{"compound": "NaMg4LaBi4", "space_group": "P2/m", "method": "GGA-PBEsol", "calculated VBM–CBM gap [eV]": 0.48}
{"compound": "Bi2RuAlO6", "space_group": "P4/mmm", "method": "MACE-MPA-0 (machine-learned potential)", "E_form [eV atom⁻¹]": -1.51}
{"compound": "Cu3Au-type MnPt3", "method": "AM05", "DOS near EF (about ±0.2 eV) [states/eV per atom]": 0.819, "Fermi velocity averaged over the Fermi surface [10⁵ m/s]": 4.047, "degree of spin polarisation around EF [%]": 30.31, "largest local spin magnetic moment μ_spin [μB]": 3.663, "experimental value": "ordered moment 3.6 μB (Cu3Au type, for Mn, 77 K, neutron diffraction and magnetization)"}
{"compound": "ordered Cd0.25Mg0.75O", "space_group": "P3m1", "method": "HSE06@PBE", "calculated VBM–CBM gap [eV]": 2.58}
{"compound": "gallium(III) nitride", "space_group": "Fm-3m", "system": "on the lattice of ScN", "method": "GGA-PBE", "GH [GPa]": 62.26, "E_Hill [GPa]": 150.1, "elastic stiffness constant C11 [GPa]": 103.1, "elastic stiffness constant C12 [GPa]": 75.86, "elastic stiffness constant C44 [GPa]": 148.5, "ν (Hill average)": 0.205, "experimental value": "unstrained GaN (P63mc): Young's modulus 295 GPa (nanoindentation), Poisson's ratio 0.255 (isotropic average of measured elastic constants); unstrained GaN (hexagonal, P63mc): shear modulus 121 GPa (Voigt average of measured single-crystal stiffnesses)"}
{"compound": "Ge2SbInTe5", "space_group": "P3m1", "method": "rSCAN", "remark": "doubtful: it includes the strain energy of another functional's geometry", "E_form [eV atom⁻¹]": -0.13}
{"compound": "AsSbSeTe2", "system": "free-standing 2D crystal, +1.5% biaxial strain in its plane", "method": "GLLB-SC", "calculated Eg^dir [eV]": 1.269}
{"compound": "TiTa2Ni3", "space_group": "P-3", "method": "GGA-PBE", "E_form [eV atom⁻¹]": -0.23}
{"compound": "ZrTiNb4N6", "space_group": "C2", "system": "+1.6% biaxial strain in the (001) plane", "method": "GGA-PBEsol", "DOS near EF (about ±0.4 eV) [states/eV per atom]": 0.419, "energy difference ΔE with respect to the unstrained lattice [meV per atom]": 7.497, "mean in-plane stress σ∥ (positive = tensile) [GPa]": 6.830}
{"compound": "ordered Sc0.8Al0.2N", "space_group": "R-3m", "method": "PET-MAD-S 1.6 (machine-learned potential)", "elastic stiffness constant C44 [GPa]": 159.4, "ν (Hill average)": 0.191, "vL (polycrystal) [km/s]": 9.964, "polycrystalline transverse sound velocity [km/s]": 6.160, "Debye temperature from elastic constants [K]": 919.4}
{"compound": "MgHgCd3S5", "space_group": "R3m", "method": "r2SCAN meta-GGA", "remark": "doubtful: it includes the strain energy of another functional's geometry", "E_form [eV atom⁻¹]": -0.84}
{"compound": "BaSrTi2O6", "space_group": "Pmm2", "method": "r2SCAN meta-GGA", "remark": "doubtful", "hole effective mass (harmonic mean over directions) [m_0]": 1.203}
{"compound": "Sc2InAlGaN5", "space_group": "Cm", "method": "SevenNet-0 (machine-learned potential)", "average volume per atom [Å³/atom]": 11.1}
{"compound": "Ti3Nb3Al2C4", "space_group": "P-3m1", "method": "r2SCAN meta-GGA", "DOS near EF (about ±0.4 eV) [states/eV per atom]": 0.309}
{"compound": "ordered W0.5Mo0.5S2", "system": "free-standing 2D crystal, +0.75% uniaxial strain in its plane, at right angles to a shortest lattice vector", "method": "PET-MAD-S 1.6 (machine-learned potential)", "energy difference ΔE with respect to the unstrained lattice [meV per atom]": 0.673, "uniaxial membrane stress (negative in compression) [N/m]": 0.968}
{"compound": "potassium fluoride", "space_group": "Fm-3m", "method": "GGA-PBE", "CBM effective mass [m_0]": 0.54}